Simulation summary

rVV10 predicts that Sn2S3Se in No. 2 has a mean atomic volume of 25.0 Å³/atom.
DFT (PBEsol) gives a neutral H vacancy in Pd3TlH in Pm-3m (40-atom cell) a density of electronic states g(E) within roughly 0.4 eV on either side of the Fermi level of 0.316 states/eV per atom.
DFT (PBEsol) predicts that a neutral vacant sulfur site (VS) (site 2 of 4) in TaW2S4Se2 in No. 8 (supercell size: 27 atoms) has a density of electronic states g(E) within roughly 0.4 eV on either side of the Fermi level of 0.356 states/eV per atom.
DFT (PBEsol) predicts that TaTi2Fe in No. 40 (remark: doubtful: the cells may differ in a second way, such as a distortion that only some of them made, so their differences needn't come from the stated change) has a mixing enthalpy with respect to Pm-3n Ta3Fe and Pm-3n Ti3Fe of -13.59 meV atom⁻¹.
hybrid DFT (HSE06) predicts that anti-ThCr2Si2-type Gd2BiO2(100) (t_film = 7.7 Å) (remark: doubtful: it includes the strain energy of another functional's geometry) has a specific surface energy of 0.97 J/m².
SOGGA gives HNiOCl(11-20) in No. 186 (t_film = 8.3 Å) an ionization potential of 6.03 eV.
HISS gives a chromium-on-silicon substitution (CrSi) in pyrochlore In2Si2O7 (site fraction 1/8) a calculated occupied-unoccupied gap of 3.295 eV, a M_tot per cell of 2 Bohr magnetons and a largest atomic spin magnetic moment of 1.779 Bohr magnetons.
DFT (PBEsol) predicts that Co4Pt5Cu(101) in No. 123 (t_film = 10.6 Å) has a density of electronic states g(E) within roughly 0.2 eV on either side of the Fermi level of 1.079 states/eV per atom, a degree of spin polarisation around EF of -56.14 % and a largest atomic spin magnetic moment of 2.048 Bohr magnetons.
When undoped BaSnO3 (cubic perovskite, Pm-3m) is measured, the band gap is 2.95 eV (single crystal, optical transmission). hybrid DFT (HSE06) gives a scandium-on-barium substitution (ScBa) in perovskite BaSnO3 (25% Sc substitution) a calculated largest eigenvalue gap in the neighborhood of the Fermi level of 2.740 eV and a calculated occupied-unoccupied gap of 0.000 eV.
DFT (r2SCAN) predicts that Ta substituting for Mo (site 2 of 2) in Ca3MoO6 in R-3 (1 in 4) has a ΔE_sub of -1.23 eV.
MS1 predicts that Hf3TiN2 in Amm2 has a density of electronic states g(E) within roughly 0.4 eV on either side of the Fermi level of 0.437 states/eV per atom.
SCAN0 predicts that Br substituting for Cl (next to 3 K, 1 Rb and 2 Tl) in RbK2TlCl4 in P2/m (1 in 16) has a calculated largest eigenvalue gap in the neighborhood of the Fermi level of 5.996 eV and a calculated occupied-unoccupied gap of 5.996 eV.
DFT (PBEsol) predicts that In6GaBi2(001) in No. 12 (t_film = 7.9 Å) has a density of electronic states g(E) within roughly 0.2 eV on either side of the Fermi level of 0.460 states/eV per atom.
DFT (PBEsol) gives LiBaGaP2 in No. 12 a polycrystalline transverse sound velocity of 2.686 km/s and an elastic Debye temperature θD of 319.2 K.
DFT (PBEsol) gives a (001) film of RhAsTe (about 12 Å thick, with P for the outermost As) an average nearest-neighbor distance of 2.449 Å, a z_max − z_min of the atomic positions of 10.80 Å and a substituent–host nearest-neighbor distance in the film of 2.271 Å.
DFT (PBEsol) predicts that In3Al2P4As(100) in No. 44 (t_film = 8.1 Å) has a specific surface energy of 0.75 J/m².
HLE16 predicts that Ba2HgAsSb(010) in No. 11 (t_film = 7.1 Å) has a CBM depth below vacuum of 3.36 eV.
SevenNet-0 (machine-learned potential) predicts that a neutral vacant lanthanum site (VLa) (next to 4 Pd and 8 Si) in La2PdSi3 in No. 69 (24-atom cell, μi = μi(pure element)) has an E_form of 3.21 eV.
hybrid DFT (HSE06) gives the (100) surface of FrCdP in P4/nmm (11.2 Å film) an average nearest-neighbor distance of 2.957 Å, a film thickness (nucleus to nucleus) of 9.668 Å and a minimum atomic pair distance r_min of 2.522 Å.
DFT (r2SCAN) predicts that V3Ru2(110) in No. 123 (t_film = 4.2 Å) has a density of electronic states g(E) within roughly 0.2 eV on either side of the Fermi level of 1.196 states/eV per atom.
DFT (LDA) predicts that La4In3(11-20) in No. 148 (t_film = 14.6 Å) (remark: doubtful: it includes the strain energy of another functional's geometry) has a specific surface energy of 0.90 J/m².
DFT (r2SCAN) predicts that NaLi2CrO4(100) in No. 121 (t_film = 12.5 Å) has a largest atomic spin magnetic moment of 0.895 Bohr magnetons.
DFT (PBEsol) predicts that SrRh2Al2 in No. 129 has an elastic stiffness c33 of 134.8 GPa, an elastic stiffness c44 of 37.41 GPa, a VRH Poisson's ratio of 0.342, a speed of sound (longitudinal, polycrystalline) of 4.935 km/s, a polycrystalline transverse sound velocity of 2.419 km/s and an elastic Debye temperature θD of 304.9 K.
PET-OMAD-S (machine-learned potential) gives Hf5TaAg2 in No. 115 a polycrystalline transverse sound velocity of 1.887 km/s and an elastic Debye temperature θD of 233.7 K.